{"compound": "SrMg5Se6", "space_group": "C2/m", "method": "PET-OMAD-S (machine-learned potential)", "volume [Å³/atom]": 21.8}
{"compound": "Co5NiCu", "space_group": "R3m", "method": "EAM (force field)", "volume [Å³/atom]": 11.2}
{"compound": "V4CrMn3", "space_group": "P4/mmm", "method": "DFT-PBEsol", "volume [Å³/atom]": 11.5}
{"compound": "ordered KI0.5Cl0.5", "space_group": "P4/mmm", "method": "DFT-PBEsol", "volume [Å³/atom]": 37.2}
{"compound": "Fe2Pt4Ni3", "space_group": "C2/m", "method": "EAM (force field)", "volume [Å³/atom]": 12.4}
{"compound": "LaZr8", "space_group": "I4/mmm", "method": "r²SCAN+SOC", "volume [Å³/atom]": 24.3}
{"compound": "LiLa2AgO2Se2", "space_group": "P-4m2", "method": "DFT-PBEsol", "volume [Å³/atom]": 18.8}
{"compound": "V", "space_group": "Fd-3m", "measured": "V (Im-3m): volume = 13.85 Å³/atom (diffraction)", "method": "MEAM (force field)", "volume [Å³/atom]": 14.5}
{"compound": "YGe3", "space_group": "Cmcm", "method": "PET-OMat-S (machine-learned potential)", "volume [Å³/atom]": 21.0}
{"compound": "In3Ga4Ge2", "space_group": "P-62m", "method": "SevenNet-l3i5 (machine-learned potential)", "volume [Å³/atom]": 22.0}
{"compound": "SnAu", "space_group": "Pm-3m", "measured": "SnAu (P63/mmc): volume = 22.35 Å³/atom (diffraction)", "method": "DFT-PBEsol", "volume [Å³/atom]": 21.1}
{"compound": "CuC2NH2Br", "space_group": "P-1", "measured": "volume = 13.89 Å³/atom (120 K, diffraction)", "method": "PET-OMAD-S+D3(BJ) (machine-learned potential)", "volume [Å³/atom]": 12.5}
{"compound": "Sr5CaAs4P2", "space_group": "Amm2", "method": "DFT (r2SCAN)", "volume [Å³/atom]": 29.4}
{"compound": "CaPdO3", "space_group": "Cmcm", "method": "DFT-PBEsol", "volume [Å³/atom]": 11.1}
{"compound": "Pb2SnSTeSe", "space_group": "Cm", "method": "SevenNet-l3i5 (machine-learned potential)", "volume [Å³/atom]": 30.3}
{"compound": "ZrIBr", "space_group": "Cm", "method": "PET-OMat-S+D3(BJ) (machine-learned potential)", "volume [Å³/atom]": 28.6}
{"compound": "Nb2Fe3Al", "space_group": "P63/mmc", "method": "DFT (r2SCAN)", "volume [Å³/atom]": 13.8}
{"compound": "ordered Ba0.5Sr0.5CuGe3", "space_group": "Amm2", "method": "hybrid DFT (HSE06)", "volume [Å³/atom]": 20.7}
{"compound": "Sc4PtIn3", "space_group": "P4/mmm", "method": "DFT-PBEsol", "volume [Å³/atom]": 20.6}
{"compound": "BaIrPtS2O4", "space_group": "C2", "method": "DFT (r2SCAN)", "volume [Å³/atom]": 17.8}
{"compound": "B3N2P", "space_group": "I-4m2", "method": "DFT (r2SCAN)", "volume [Å³/atom]": 7.7}
{"compound": "NbAlCo2", "space_group": "I-4m2", "method": "DFT-PBEsol", "volume [Å³/atom]": 12.7}
{"compound": "Cs2Al2P2S", "space_group": "C2/m", "method": "hybrid DFT (HSE06)", "volume [Å³/atom]": 28.1}
{"compound": "Be2GeSiP4", "space_group": "I-4", "method": "OFR2", "volume [Å³/atom]": 17.0}